We ran DFT-HSE06 on ScSbNi₂O₆ (R3) (ε_biax = -0.5% in the (112̄0) plane) (remark: not the ground state) and found that its net magnetic moment μ is 0.40 μB per atom.
When alpha-PbO (P4/nmm) is calculated with rVV10 (remark: without LO-TO splitting), the maximum zone-center phonon frequency (no LO-TO splitting) is 386 cm⁻¹.
We ran DFT-r2SCAN on TiTaSi₄ (C2/m) and found that its V/N is 14.3 Å^3/atom.
We ran r²SCAN+rVV10 on Ni₂Te (Cmcm) (ε_biax = +1.5% in the (010) plane) and found that its a is 3.654 Å, its cell parameter along the b axis is 15.54 Å, its cell parameter along the c axis is 3.694 Å, its mass density is 7.757 g/cm³, its mean nearest-neighbor separation is 2.457 Å and its minimum first-shell coordination distance d_min of Te is 2.457 Å.
We ran DFT-r2SCAN on VMgCa₂O₄ (Cmmm) (remark: not the ground state) and found that its max. Γ phonon freq. (computed cell) is 569.5 cm⁻¹, its maximum atom-resolved spin moment is 2.480 Bohr magnetons and its mixing enthalpy with respect to Cmmm Mg₃VO₄ and Cmmm Ca₃VO₄ is 105.2 meV per atom.
We ran r²SCAN+rVV10 on tin telluride (Pnma) (ε_biax = -3% in the (100) plane) and found that its V/N is 30.6 Å^3/atom. Experiment gives unstrained SnTe (Fm-3m) a volume of 31.45 Å³/atom (diffraction).
When Hf₃N₂ (R3̄m) (constrained to the Ti₃N₂ lattice) is calculated with DFT-PBEsol, the room-temperature resistivity is 24.7 μΩ cm.
We ran DFT-HSE06 on SnSi₅ (I4̄m2) (+1.2% strain applied along the [110] axis) and found that its calculated lowest direct band-gap energy E_dir is 0.884 eV.